Calculated properties

We ran RPBE on a (010)-oriented surface of AlIn2P3 in Imm2 (6.1 Å film) and found that its conduction band minimum below the vacuum level is 4.5 eV.
When Li2TaNbO6 in R3 is calculated with HSE06@PBE, the calculated largest E_g near the Fermi energy is 5.468 eV and the calculated highest occupied to lowest unoccupied eigenvalue gap is 5.468 eV.
We ran PET-OMat-S (machine-learned potential) on AlScY2O6 in P-6m2 and found that its V/N is 13 Å3/atom.
We ran rSCAN on a neutral missing titanium atom in SnTiSe4 in P-3m1 (24-atom cell, from the pure elements) (remark: doubtful: it includes the strain energy of another functional's geometry) and found that its energy of formation is 5.6 eV.
When SnRbCsBr6 in F-43m is calculated with DFT-PBE, the V/N is 38 Å3/atom.
As measured, TiO2 (P42/mnm) has a formation enthalpy of -226 kcal/mol (rutile, 298 K). We ran DFT-PBEsol on rutile (titanium(IV) oxide) and found that its formation energy is -3.1 eV atom⁻¹.
We ran DFT-PBEsol on a (100)-oriented surface of cobalt(II) antimonate in P4_2/mnm (9.3 Å film) and found that its DOS near E_F (about ±0.2 eV) is 0.252 states/eV per atom, its spin polarisation in the vicinity of the Fermi level is -79.37 % and its highest spin magnetic moment among all atomic sites is 2.611 Bohr magnetons.
When MnVO4 in Cmmm is calculated with DFT-PBEsol, the DOS near E_F (about ±0.4 eV) is 0.442 states/eV per atom, the spin polarisation in the vicinity of the Fermi level is -18.12 % and the highest spin magnetic moment among all atomic sites is 2.265 Bohr magnetons.
When neutral oxygen at an interstitial site in Pb2SeTe in R-3m (28-atom cell, from the pure elements) is calculated with DFT-PBEsol (remark: doubtful), the energy of formation is -0.6 eV.
Experiment gives HfO2 (P21/c) a volume of 11.53 Å³/atom (diffraction). When tetragonal hafnium dioxide is calculated with MACE-MPA-0+D3(BJ) (machine-learned potential), the V/N is 11 Å3/atom.
We ran DFT-PBE on a neutral missing nitrogen atom (next to 4 Ga) in AlGaN2 in P3m1 (32-atom cell) and found that its average displacement of first-nearest-neighbor atoms away from the defect site is -0.065 angstrom and its greatest distance moved by any host atom is 0.081 angstrom.
When a (110)-oriented surface of cobalt monogermanide in Pm-3m (12.2 Å film) is calculated with MACE-MPA-0 (machine-learned potential), the surface formation energy is 0.5 J m⁻².
We ran MS2 on a (11-20)-oriented surface of CuPt-ordered AlGaAs2 (6.1 Å film) and found that its ionization potential (IP) is 5.4 eV.
When V2TaMoO8 in Cm is calculated with DFT (r2SCAN) (remark: doubtful: the cell and its end members may not have kept one structure), the enthalpy of mixing ΔH_mix from the Cm end members MoV3O8 and MoTa3O8 is -73.93 meV/atom.
We ran PBEsol+D3(BJ) on the (100) surface of Ga2NAs in Pmn21 (3.6 Å film) and found that its ionization potential (IP) is 5.5 eV.
As measured, WS2 (R3m) has an electron affinity of 3.62 eV (film, 1 layer, inverse photoemission with UPS). We ran HSEsol on a two-dimensional structure of tungsten(IV) sulfide in P6_3/mmc (1 layer) and found that its conduction band minimum below the vacuum level is 3.7 eV.
We ran PET-OMAD-S+D3(BJ) (machine-learned potential) on a neutral Te vacancy (site 1 of 4) in Sb2SeTe2 in P1 (30-atom cell, from the pure elements) and found that its energy of formation is 1.6 eV.
We ran DFT-PBE on Na substituting for Sr in BaSrTi2O6 in P4mm (1 in 4) and found that its ΔE_sub is 4.4 eV.
When the (010) surface of Ba3Cd2Sb4 in C2/m (7.4 Å film) is calculated with DFT (LDA), the electron work function is 3.6 eV.
When MoGeSi in I4mm is calculated with BLYP, the calculated E_gap is 0.0 eV.
We ran DFT-PBE on the (110) surface of fluorite CdF2 in Fm-3m (5.8 Å film) and found that its surface formation energy is 0.5 J m⁻².
When the (100) surface of CaBeTiPb2 in P4/nmm (4.5 Å film) is calculated with DFT (r2SCAN), the net magnetization is 0.3 μB/atom.
When a (11-20)-oriented film of molybdenum monocarbide (about 7 Å thick, with P for the outermost C) is calculated with DFT (LDA), the electron work function is 4.8 eV.
We ran vdW-DF-C09 on the (11-20) surface of LaY in P-6m2 (5.3 Å film) and found that its DOS near E_F (about ±0.2 eV) is 1.879 states/eV per atom.
When a neutral missing lithium atom in beta-LAH (60-atom cell, from the pure elements) is calculated with DFT-PBE (remark: doubtful: it includes the strain energy of another functional's geometry), the energy of formation is 3.6 eV.
Experimentally, Au2O3 (Fdd2) has a = 10.52, b = 12.827, c = 3.838 Å (diffraction, on the paper's own axes). We ran DFT-PBEsol on digold trioxide in Fdd2 and found that its cell parameter a is 10.47 angstrom, its b lattice parameter is 12.82 angstrom and its c-axis lattice parameter is 3.920 angstrom.
We ran hybrid DFT (HSE06) on Cd2Zn2SiGeS8 in C2/m and found that its calculated highest occupied to lowest unoccupied eigenvalue gap is 0.966 eV.
We ran HSE03 on a (11-20)-oriented film of CdHgSe2 (about 9 Å thick) and found that its calculated E_gap is 1.6 eV.
When a two-dimensional structure of BiSbTe3 in R3m (1 layer) is calculated with optB86b-vdW, the conduction band minimum below the vacuum level is 4.4 eV.
We ran DFT-PBE on a (10-10)-oriented surface of NiPdSi in P-62m (21.2 Å film) and found that its electron work function is 4.7 eV.
We ran DFT (LDA) on a (110)-oriented surface of zinc blende SiGe (3.9 Å film, hydrogen-capped) and found that its surface formation energy with respect to the bulk and H2 molecules is 0.169 J m⁻².
When a neutral In vacancy in Sc2InAlO6 in R3 (40-atom cell) is calculated with DFT-PBEsol, the net magnetic moment of the simulation cell (spin only) is 3 Bohr magnetons and the highest spin magnetic moment among all atomic sites is 0.317 Bohr magnetons.